{"formula": "KBaMgGaS₄", "sg": "I-4", "xc": "r²SCAN", "magnetic moment [μB/atom]": 0.00}
{"formula": "ScOI", "sg": "I4/m", "xc": "r2SCAN+rVV10", "shear modulus G [GPa]": 17, "elastic modulus (E) [GPa]": 46}
{"formula": "Co₄Zn₉ intermetallic", "sg": "I-43m", "xc": "r²SCAN", "magnetic moment [μB/atom]": 0.49}
{"formula": "RhPt2", "sg": "P-3m1", "case": "(01-11) surface", "xc": "r2SCAN+rVV10", "E_vac − EF [eV]": 5.64}
{"formula": "HfTi₂N₃ (hafnium titanium nitride)", "sg": "P-3m1", "case": "(01-12) surface plane", "xc": "r²SCAN", "E_vac − EF [eV]": 2.45}
{"formula": "Th3P4-type Th₃Sb₄", "xc": "r²SCAN", "volume per atom [Å³ per atom]": 30.3, "experiment": "volume = 29.51 Å³/atom (diffraction)"}
{"formula": "Ti₂NbN₄ (titanium niobium nitride)", "sg": "Cmmm", "case": "(201) surface plane", "xc": "GGA-PBEsol", "E_vac − EF [eV]": 4.07}
{"formula": "Ru₂CuAl₃ intermetallic", "sg": "Cmmm", "xc": "r²SCAN", "magnetic moment [μB/atom]": 0.00}
{"formula": "CsYSnS₄ (cesium yttrium tin sulfide)", "sg": "P-1", "xc": "r2SCAN, on the structure from HSEsol", "optical relative permittivity at the r²SCAN level": 4.54}
{"formula": "Ca7ScAs2", "sg": "R-3m", "xc": "r²SCAN", "calculated Eg [eV]": 0.00}
{"formula": "Zr₄TiSnO₁₂ (zirconium titanium tin oxide)", "sg": "P2₁", "xc": "r²SCAN", "volume per atom [Å³ per atom]": 11.6}
{"formula": "magnesite (MgCO3)", "sg": "R-3c", "xc": "r²SCAN", "E_form [eV atom⁻¹]": -2.21, "experiment": "formation enthalpy = -1095.8 kJ/mol (magnesite, 298.15 K)"}
{"formula": "ScC", "sg": "P-62m", "xc": "r²SCAN", "magnetic moment [μB/atom]": 0.00}
{"formula": "Ag₆Mg₃Ge₄O₁₂", "sg": "C2/m", "xc": "r2SCAN, from the optical spectrum", "plasma frequency ωp of the free electrons [eV]": 3.69}
{"formula": "Cd₃MnO₄ (cadmium manganese oxide)", "sg": "Pmn2₁", "xc": "r2SCAN+U", "E_form [eV atom⁻¹]": -1.43}
{"formula": "SrPbLa₂Ga₂O₈", "sg": "P2₁", "xc": "HSE06", "calculated direct gap Eg^dir [eV]": 4.91, "calculated energy gap including spin-orbit interaction [eV]": 4.59}